Simulation summary

BaIrSn₃ in I4mm by r2SCAN, for the best-conducting or the mean polarisation (remark: above a zero of ε1 at 0.94 eV that is too damped to count) → lowest plasmon energy for the most conductive or the average polarisation 12.57 eV
Ba₂PtThO₆ in Fm-3m by the Bethe-Salpeter equation (on r2SCAN's bands) → S_1 exciton binding energy (BSE) 1.026 eV, ΔE_ST 376.1 meV
Hg2MoO2F4 in P1 by r2SCAN → electronic part of the relative permittivity at the r²SCAN level 3.97
KAgCO₃ in P-6 by HSE06+D3 → volume 15.1 Å³/atom [observed: KAgCO3 (Ibca): volume 14.58 Å³/atom (293 K, diffraction)]